[HSE03] hexagonal OsY (P6₃/mmc, #194): bulk elastic modulus = 124 GPa
[HSE06 hybrid DFT] orthorhombic Cu₂AgNi₂Pd (Cmmm, #65) (remark: doubtful): bulk elastic modulus = 89 GPa
[rev-vdW-DF2] rhombohedral Sn₃S₂SeTe₃ (R3, #146) (remark: doubtful: it relaxed to a cell whose proportions differ from the given one's by over 8%): bulk elastic modulus = 36 GPa
[PET-MAD-S 1.6+D3(BJ) (machine-learned potential)] rhombohedral Mg₅HgS₄Te₂ (R3, #146): bulk elastic modulus = 49 GPa
[SevenNet-0 (machine-learned potential)] Cd6Te3S2Se (Cm): bulk elastic modulus = 38 GPa
[GGA-PBEsol] orthorhombic Au₅Mn (Cmmm, #65): bulk elastic modulus = 163 GPa
[SevenNet-0+D3(BJ) (machine-learned potential)] triclinic InYSiGeO₇ (P1, #1): bulk elastic modulus = 125 GPa
[HSE06 hybrid DFT] trigonal SnHgSe (P3m1, #156): bulk elastic modulus = 18 GPa
[GGA-PBEsol] tetragonal InIr₂Sc₃ (P4/mmm, #123): bulk elastic modulus = 109 GPa
[GGA-PBEsol] orthorhombic Zr₄CN₃ (Cmmm, #65): bulk elastic modulus = 261 GPa
[MACE-MPA-0 (machine-learned potential)] orthorhombic NbTaHf₂C₄ (Pmm2, #25): bulk elastic modulus = 316 GPa
[PET-OMat-S (machine-learned potential)] rhombohedral ScCdAsSe (R3m, #160): bulk elastic modulus = 50 GPa
[r2SCAN meta-GGA] rhombohedral BiK₂LiBr₆ (R3, #146): bulk elastic modulus = 17 GPa
[EAM (force field)] Ta4Ni3 (P6/mmm): bulk elastic modulus = 146 GPa
[PET-OMat-S+D3(BJ) (machine-learned potential)] tetragonal VBi₂SbO₈ (I4̄, #82): bulk elastic modulus = 130 GPa
[GGA-PBEsol] tetragonal HgMg₄O₅ (I4/m, #87): bulk elastic modulus = 148 GPa
[GGA-PBEsol] orthorhombic Zn₃HgS₂Se₂ (Cmm2, #35): bulk elastic modulus = 67 GPa
[HSE06+D3(BJ)] La2I5Br (Amm2): bulk elastic modulus = 25 GPa
[PET-OMat-S (machine-learned potential)] TaNi (P4/nmm): bulk elastic modulus = 204 GPa
[GGA-PBEsol] cubic aluminum niobate (F4̄3m, #216): bulk elastic modulus = 95 GPa
[GGA-PBEsol] rhombohedral Zn₃Hg₂Se₄Te (R3m, #160): bulk elastic modulus = 55 GPa
[GGA-PBEsol] cubic BiScRa₂O₆ (Fm3̄m, #225): bulk elastic modulus = 132 GPa
[PET-OMAD-S (machine-learned potential)] α-silver gallium oxide (R3̄m, #166): bulk elastic modulus = 148 GPa [experiment: bulk modulus = 169 GPa (3-layer polytype, powder, synchrotron XRD to 9.7 GPa)]
[PET-OMAD-S (machine-learned potential)] orthorhombic Ga₅P₃As₂ (Imm2, #44): bulk elastic modulus = 72 GPa
[GGA-PBEsol] CaInSiH (P3m1): bulk elastic modulus = 50 GPa
[HISS] orthorhombic CuCoWTi (Pmmm, #47): bulk elastic modulus = 207 GPa
[DFT-LDA] Ge4S2SeTe (Cm): bulk elastic modulus = 49 GPa
[HSEsol] tetragonal Rb₃CsTe₂ (P4̄m2, #115): bulk elastic modulus = 13 GPa
[GGA-PBEsol] orthorhombic Ir₂MoZr₃ (Cmmm, #65): bulk elastic modulus = 200 GPa
[GGA-PBEsol] hexagonal BiAgMg (P6₃mc, #186): bulk elastic modulus = 55 GPa
[GGA-PBEsol] hexagonal GaTi₄C₂S (P6̄m2, #187): bulk elastic modulus = 167 GPa
[MACE-MPA-0 (machine-learned potential)] orthorhombic AlWTa (Fmm2, #42): bulk elastic modulus = 191 GPa